Calculated properties

Q: What does PET-OMat-S (machine-learned potential) give for Al1 Co4 Ni2 Pt1 (No. 166) (remark: without LO-TO splitting)?
A: The maximum zone-center phonon frequency (no LO-TO splitting) is 389 1/cm.

Q: What does PET-OMat-S (machine-learned potential) give for SnSi6C7 (R3m) (+3% uniaxial strain along [1-100])?
A: The V/N is 11.5 Å³ per atom.

Q: What does DFT-PBE give for Al1 B1 N2 (No. 8) ((001) biaxial strain, ε = +1%)?
A: The total (electronic + ionic) dielectric constant is 11.2.

Q: What does PET-OMat-S (machine-learned potential) give for CuPt-ordered InGaSb2 (No. 160) (at p = 1 GPa)?
A: The V/N is 32.5 Å³ per atom.

Q: What does PET-OMat-S (machine-learned potential) give for Al3 Mn2 Y1 (No. 191)?
A: The bulk modulus is 99 GPa.

Task: estimate the PET-OMat-S (machine-learned potential) result for As1 Ni2 P1 S2 (No. 4) ((001) biaxial strain, ε = -1%).
Answer: energy difference ΔE with respect to the unstrained lattice 2.082 meV/atom and average of the two in-plane principal stresses (tension taken as positive) -2.242 GPa

Q: What does DFT-PBE give for Cu2O (Pn-3m)?
A: The lowest zone-centre optic mode frequency (negative when imaginary) is 67.00 1/cm.

Task: estimate the revPBE result for Mg1 S1 Se1 Sn1 (No. 25) (fixed PbMgSSe cell) (remark: doubtful).
Answer: hole effective mass m_h* harmonically averaged over directions 0.553 mₑ

Task: estimate the PBE+D2 result for Ga6 N8 Si1 Zn1 (No. 111) (remark: doubtful: it includes the strain energy of another functional's geometry).
Answer: formation energy per atom -0.63 eV atom⁻¹

Task: estimate the MACE-MPA-0 (machine-learned potential) result for Ge3 Sn1 (No. 186) ((0001) biaxial strain, ε = +1%).
Answer: lowest zone-centre optic mode frequency (negative when imaginary) 42.01 1/cm

Q: What does HSE06@PBE give for a two-dimensional crystal of Ge2 S1 Se1 (under an in-plane biaxial strain of -1.2%)?
A: The calculated electronic band gap is 1.58 eV.

Task: estimate the DFT-PBEsol result for Al4PAs3 (R3m).
Answer: hole effective mass m_h* harmonically averaged over directions 0.264 mₑ

In the lab, unstrained WMoS4 (alloy, P63/mmc) shows a smallest direct gap of 1.85 eV (photoluminescence).
Task: estimate the PBE+D3(BJ) result for WMoS4 (P-6m2) (+3% biaxial strain in the (0001) plane, other dimensions held).
Answer: calculated minimum direct energy gap 1.234 eV

Task: estimate the HSE06@PBE result for a two-dimensional crystal of S1 Se1 Zr1 (fixed PtSSe cell).
Answer: calculated minimum direct energy gap 2.238 eV

In the lab, unstrained Mo3P (I-42m) shows a density of 9.087 g/cm³ (X-ray). In the lab, unstrained Mo3P (α-V3S type, I-42m) shows a = 9.794, c = 4.827 Å.
Task: estimate the DFT-r2SCAN result for trimolybdenum phosphide (No. 121) ((001) biaxial strain, ε = -1.2%).
Answer: cell parameter a 9.688 Å, c lattice constant 4.875 Å, density ρ 9.258 g/cm^3, mean NN distance 2.447 Å, distance from phosphorus to the closest atom in its first coordination shell 2.417 Å and longest P bond length in the first coordination shell 2.512 Å

Q: What does DFT-PBEsol give for Co2 Ga1 Li1 O4 (No. 12) (at p = 16 GPa)?
A: The calculated electronic band gap is 0.00 eV.

Task: estimate the SevenNet-0 (machine-learned potential) result for Cd1 Lu1 Sn1 (No. 216) (remark: without LO-TO splitting).
Answer: maximum zone-center phonon frequency (no LO-TO splitting) 144 1/cm

In experiments on CdS (F-43m), the highest zone-centre phonon is 246 cm⁻¹ (film, 4.1 nm, 100 K, in situ resonant Raman).
Q: What does DFT-PBEsol give for zinc-blende CdS (F-43m) (+1% uniaxial strain along [001]) (remark: without LO-TO splitting)?
A: The maximum zone-center phonon frequency (no LO-TO splitting) is 236 1/cm.

Q: What does DFT (LDA) give for Co1 Ni1 Te2 (No. 164) (at p = 20 GPa)?
A: The N(E) within ~0.2 eV of E_F is 0.651 states/eV per atom and the Fermi-surface average of v_F is 3.744 10⁵ m/s.

Q: What does BLYP give for Mg2 Zn1 (No. 155) (remark: doubtful: it includes the strain energy of another functional's geometry)?
A: The formation energy per atom is -0.05 eV atom⁻¹.

Task: estimate the GLLB-SC result for MgZn3O4 (Cc) (-3% biaxial strain in the (001) plane).
Answer: hole effective mass m_h* harmonically averaged over directions 0.993 mₑ

Q: What does PBE+U give for MgEu4Tl (Fmmm)?
A: The cell parameter a is 5.582 Å, the cell length b is 12.34 Å and the c lattice constant is 26.54 Å.

Task: estimate the GW (G0W0@PBE) result for Ga1 In1 Se2 (No. 31).
Answer: calculated minimum direct energy gap 1.759 eV

Task: estimate the MACE-MPA-0 (machine-learned potential) result for Ge1 O8 Si2 Sn1 (No. 71) ([001]–[100] shear strain: +4.5%).
Answer: energy difference ΔE with respect to the unstrained lattice 6.347 meV/atom and τ_shear 4.713 GPa